Simulation summary

Q: What does MACE-MPA-0 (machine-learned potential) give for InO₄Ta in Cmmm, #65 (lattice parameters set to GaTaO₄ values) (remark: without LO-TO splitting)?
A: The highest Γ-point phonon frequency is 912 cm-1.
Experiment gives unstrained InO4Ta (P2/c) a highest zone-centre phonon of 829 cm⁻¹ (powder, Raman scattering).

Task: estimate the r²SCAN result for BaCu₂P₄ in Fddd, #70 (lattice parameters set to BaAu₂P₄ values) (remark: without LO-TO splitting).
Answer: highest Γ-point phonon frequency 435 cm-1

Q: What does PET-MAD-S 1.6 (machine-learned potential) give for alpha-ThSi2-type Ge₂La (+0.5% [001] uniaxial strain) (remark: without LO-TO splitting)?
A: The highest Γ-point phonon frequency is 200 cm-1.

Q: What does PET-OMat-S+D3(BJ) (machine-learned potential) give for CsSbSn in R3m, #160 (remark: without LO-TO splitting)?
A: The highest Γ-point phonon frequency is 165 cm-1.

Task: estimate the r²SCAN+rVV10 result for Nb₂S₆Sn in P-3m1, #164 (remark: without LO-TO splitting).
Answer: highest Γ-point phonon frequency 391 cm-1

Task: estimate the PET-OMAD-S (machine-learned potential) result for In3Ga2As4Bi in R3m (remark: without LO-TO splitting).
Answer: highest Γ-point phonon frequency 248 cm-1

Task: estimate the HSE06+D3(BJ) result for CNbSe₂Ta in P3m1, #156 (remark: without LO-TO splitting).
Answer: highest Γ-point phonon frequency 622 cm-1

Task: estimate the r²SCAN result for Ba₂CoGa in R3m, #160 (remark: without LO-TO splitting).
Answer: highest Γ-point phonon frequency 186 cm-1

Q: What does PET-OMat-S (machine-learned potential) give for Ga₃MnRu₄ in R-3m, #166 (remark: not the ground state; without LO-TO splitting)?
A: The highest Γ-point phonon frequency is 230 cm-1.

Q: What does r²SCAN give for As₃B₂Ga₂N in Cm, #8 (remark: without LO-TO splitting)?
A: The highest Γ-point phonon frequency is 711 cm-1.

Q: What does r²SCAN give for Ga₅Zr₃ in Pmmm, #47 (lattice parameters set to Ti₃Ga₅ values) (remark: without LO-TO splitting)?
A: The highest Γ-point phonon frequency is 311 cm-1.

Task: estimate the PBEsol result for Sb₂TeY₃ in P-3m1, #164 (remark: without LO-TO splitting).
Answer: highest Γ-point phonon frequency 181 cm-1

Q: What does PBEsol give for HgS₄Zn₃ in P-43m, #215 (remark: without LO-TO splitting)?
A: The highest Γ-point phonon frequency is 315 cm-1.

Task: estimate the PBEsol result for CdO in R3m (remark: without LO-TO splitting).
Answer: highest Γ-point phonon frequency 447 cm-1
In experiments on CdO (rocksalt, Fm-3m), the highest zone-centre phonon is 262 cm⁻¹ (infrared measurements).

Task: estimate the HSE06 result for CoAg5 in P4/mmm (remark: without LO-TO splitting).
Answer: highest Γ-point phonon frequency 180 cm-1

Q: What does r²SCAN give for KLaO₂ in R3m, #160 (remark: without LO-TO splitting)?
A: The highest Γ-point phonon frequency is 422 cm-1.